formula & space group & case & method & volume per atom [Å^3/atom] & observed \\
\hline
BaSrLa₂Mg₂As₂O₁₂ & P4₂/nnm, tetragonal & - & r2SCAN meta-GGA & 11.7 & - \\
Li₅Ti₂TaSi₃O₁₅ & Cmme, orthorhombic & - & r2SCAN meta-GGA & 10.5 & - \\
Rh₅Cu & P4/mmm, tetragonal & - & r2SCAN meta-GGA & 13.4 & - \\
Cu₅Re₂O₁₀ & P1̄, triclinic & - & r2SCAN meta-GGA & 15.5 & - \\
La₂₃Se₃₂ & P1, triclinic & - & r2SCAN meta-GGA & 27.5 & - \\
Mg₃Ag₂Si₂ & I4̄2d, tetragonal & - & r²SCAN+rVV10 & 18.1 & - \\
HfCu & P4/nmm & - & DFT (PBEsol) & 16.3 & - \\
AgCO₃ & Cmcm, orthorhombic & - & r2SCAN meta-GGA & 11.9 & - \\
GeSbTe3 & R-3m & no spin & r²SCAN+rVV10 & 30.1 & - \\
Li₉W₁₁N₂₀ & C2/m, monoclinic & - & r2SCAN meta-GGA & 9.5 & - \\
LiRh₃O₆ & P2/m, monoclinic & - & r2SCAN meta-GGA & 11.3 & - \\
Zr₃Si₃TeSe₂ & Pmmn, orthorhombic & - & r²SCAN+rVV10 & 19.9 & - \\
KBaPdTaO₆ & R3m, rhombohedral & - & r²SCAN+rVV10 & 12.8 & - \\
Y11Al23Ge2N36 & P1 & - & r²SCANh & 12.3 & - \\
OsAsP & P2₁2₁2₁, orthorhombic & - & r2SCAN meta-GGA & 15.9 & - \\
Fe₇Cu₄Si₃ & Cmmm, orthorhombic & - & r2SCAN meta-GGA & 11.4 & - \\
MgSnSe₃ & Fddd, orthorhombic & - & r²SCAN+rVV10 & 24.9 & - \\
Co₃GeSi₅ & P3m1, trigonal & - & r2SCAN meta-GGA & 12.8 & - \\
Ca₂Sc₈Pt₉ & P4/mmm, tetragonal & - & r2SCAN meta-GGA & 19.2 & - \\
Cu₂BeSiSe₄ & I4̄2m, tetragonal & - & r²SCAN+rVV10 & 19.5 & - \\
Hf2ZrN & P63/mmc & - & r2SCAN meta-GGA & 17.5 & - \\
Ba11Au12Bi12 & P6322 & - & r2SCAN meta-GGA & 34.0 & - \\
CoNiGa2Ge & P3m1 & - & DFT (PBEsol) & 13.4 & - \\
B2 CoGa & Pm-3m & - & r2SCAN meta-GGA & 11.7 & volume 11.92 Å³/atom (diffraction) \\
beta-HfNBr & - & - & r²SCAN+rVV10 & 18.3 & HfNBr (Pmmn): volume 21.12 Å³/atom (diffraction) \\
ScNi & Cmcm, orthorhombic & - & r2SCAN meta-GGA & 16.3 & ScNi (Pm-3m): volume 15.94 Å³/atom (diffraction) \\
Ba3AlN3 & P21/c & - & r²SCANh & 19.6 & - \\
millerite (NiS) & - & spin-paired calculation & r2SCAN meta-GGA & 13.6 & NiS (R3m): volume 14.02 Å³/atom (diffraction) \\
Cs₂CaGeTe₂Se₂ & Fmm2, orthorhombic & - & HSE06+D3 & 34.3 & - \\
Hg₂₆SiCS₂₆ & F4̄3m, cubic & spin-paired calculation & HSEsol & 24.7 & - \\
NaU₂N₃ & P6₃/mmc, hexagonal & - & r2SCAN meta-GGA & 15.2 & - \\
Th₃Ni₈Ge₈ & I4/mmm, tetragonal & - & r2SCAN meta-GGA & 15.8 & - \\